monoclinic Sn$_2$Mg$_2$P$_3$As (C2); SOGGA; atomic volume: 25.2 A^3/atom
O1-nickel dioxide; r²SCAN+rVV10; atomic volume: 9.6 A^3/atom
monoclinic CdCu$_2$SiSSe$_3$ (Cm); r²SCAN+rVV10; atomic volume: 21.2 A^3/atom
TaMoN (P4/nmm); optB86b-vdW; atomic volume: 12.3 A^3/atom; vs lab value: volume = 12.34 Å³/atom (diffraction)
rhombohedral ordered MgSe$_{0.8}$Te$_{0.2}$ (R3m); r²SCAN+rVV10; atomic volume: 27.4 A^3/atom
tetragonal PtPdIr$_8$ (P4/m); DFT (LDA); atomic volume: 13.9 A^3/atom
tetragonal ordered Si$_{0.25}$Ge$_{0.75}$O$_2$ (P-4), +1.2% biaxial strain in the (001) plane; hybrid DFT (HSE06); atomic volume: 16.4 A^3/atom
cubic Os$_2$TiSi (Fm-3m); DFT (r2SCAN); atomic volume: 13.5 A^3/atom
LaAuSi (I-4m2); vdW-DF2; atomic volume: 25.6 A^3/atom
hexagonal Cu$_3$Ir$_2$Pt (P-6m2); r²SCAN+SOC; atomic volume: 13.3 A^3/atom
tetragonal TaZr (P4/nmm); EAM (force field); atomic volume: 20.2 A^3/atom
SnVS4 (R3m); optB88-vdW; atomic volume: 20.2 A^3/atom
Mg2SeTe (R-3m), +1% uniaxial strain along [1-100]; hybrid DFT (HSE06); atomic volume: 23.2 A^3/atom
orthorhombic Sc$_4$NS$_3$ (Cmmm); hybrid DFT (HSE06); atomic volume: 16.0 A^3/atom
cubic Au$_2$S (gold(I) sulfide) (Pn-3m), at 4 GPa; DFT (r2SCAN); atomic volume: 23.4 A^3/atom; vs lab value: Au2S (Pn-3m) at ambient pressure: volume = 21.09 Å³/atom (diffraction)
CuSc2O (R3m), +3% biaxial strain in the (0001) plane; r²SCAN+rVV10; atomic volume: 14.9 A^3/atom